* trigonal NiPdK2H6 in P-3m1, #164: r2SCAN unit cell dimension a 5.614 Å, c-axis length 4.976 Å, ρ_calc 3.048 g/cm³, average nearest-neighbor distance 1.870 Å
* C6H4S4 in P21/c: HSE06+D3 unit cell dimension a 13.82 Å, lattice parameter b 4.054 Å, c-axis length 17.91 Å, ρ_calc 1.698 g/cm³, average nearest-neighbor distance 1.304 Å, lattice angle β of the conventional cell 127.2 °
* Mg2Cd3ZnO6 in P2/m: r2SCAN unit cell dimension a 5.595 Å, lattice parameter b 3.188 Å, c-axis length 8.008 Å, ρ_calc 6.364 g/cm³, average nearest-neighbor distance 2.106 Å, lattice angle β of the conventional cell 90.89 °
* orthorhombic NiPtCoFe in Pmmm, #47, ε_[010] = +1%, uniaxial: PBEsol unit cell dimension a 3.568 Å, lattice parameter b 3.644 Å, c-axis length 3.673 Å, ρ_calc 12.81 g/cm³, average nearest-neighbor distance 2.550 Å, min. Fe–1NN distance 2.550 Å
* orthorhombic Cu3Sr2O5 in Cmmm, #65, ε_[100] = -0.8%, uniaxial: r2SCAN unit cell dimension a 3.884 Å, lattice parameter b 19.42 Å, c-axis length 3.476 Å, ρ_calc 5.649 g/cm³, average nearest-neighbor distance 2.045 Å, min. Cu–1NN distance 1.891 Å [experiment: Cu3Sr2O5 (Cmmm): a = 3.929 Å (290 K, powder X-ray diffraction, on the paper's own axes)]
* trigonal SnCd3Pb2S6 in P3m1, #156: PBEsol unit cell dimension a 3.975 Å, c-axis length 19.50 Å, ρ_calc 6.611 g/cm³, average nearest-neighbor distance 2.796 Å
* RbCr5S8 in C2/m, +0.5% biaxial strain in the (001) plane: r2SCAN unit cell dimension a 18.10 Å, lattice parameter b 3.516 Å, c-axis length 8.745 Å, ρ_calc 3.724 g/cm³, average nearest-neighbor distance 2.449 Å, min. S–1NN distance 2.355 Å [experiment: RbCr5S8 (C2/m): a = 17.835, b = 3.452, c = 8.654 Å (diffraction, on the paper's own axes)]
* Sr2TiOsO6 in Fm-3m: r2SCAN unit cell dimension a 7.843 Å, ρ_calc 7.013 g/cm³, average nearest-neighbor distance 2.117 Å
* monoclinic Ni3HfSi4 in Pm, #6, biaxially strained by -1.5% in the (010) plane: r2SCAN unit cell dimension a 4.888 Å, lattice parameter b 3.539 Å, c-axis length 6.395 Å, ρ_calc 7.249 g/cm³, average nearest-neighbor distance 2.330 Å, min. Ni–1NN distance 2.257 Å
* orthorhombic Hf2B3C in Imm2, #44, ε_[010] = -1%, uniaxial: r2SCAN unit cell dimension a 3.052 Å, lattice parameter b 7.092 Å, c-axis length 5.273 Å, ρ_calc 11.68 g/cm³, average nearest-neighbor distance 1.980 Å, min. B–1NN distance 1.693 Å
* Sr6AlGaO2 in I4/mmm: PBEsol unit cell dimension a 7.206 Å, c-axis length 10.15 Å, ρ_calc 4.122 g/cm³, average nearest-neighbor distance 2.754 Å
* cubic IrBa2O6 in Fm-3m, #225: r2SCAN unit cell dimension a 8.171 Å, ρ_calc 6.853 g/cm³, average nearest-neighbor distance 2.094 Å
* rhombohedral ordered AlP0.8Sb0.2 in R3m, #160, ε_[0001] = +0.75%, uniaxial: HSE06 unit cell dimension a 3.954 Å, c-axis length 49.07 Å, ρ_calc 2.853 g/cm³, average nearest-neighbor distance 2.400 Å, min. P–1NN distance 2.373 Å, maximum distance from P to its first-shell neighbors 2.408 Å
* tetragonal Sr3Ge2O7 in I4/mmm, #139: r2SCAN unit cell dimension a 3.829 Å, c-axis length 19.98 Å, ρ_calc 5.897 g/cm³, average nearest-neighbor distance 2.071 Å, min. O–1NN distance 1.892 Å, maximum distance from O to its first-shell neighbors 1.918 Å
* orthorhombic Al4AgNiRh2 in Amm2, #38, at 10 GPa: r2SCAN unit cell dimension a 4.197 Å, lattice parameter b 5.797 Å, c-axis length 8.475 Å, ρ_calc 7.736 g/cm³, average nearest-neighbor distance 2.511 Å, average nearest-neighbor distance at the 14-coordinate Ag site 2.747 Å
* monoclinic Pt2IrGe4 in C2/m, #12: r2SCAN unit cell dimension a 12.19 Å, lattice parameter b 3.474 Å, c-axis length 6.256 Å, ρ_calc 12.20 g/cm³, average nearest-neighbor distance 2.500 Å, lattice angle β of the conventional cell 116.1 °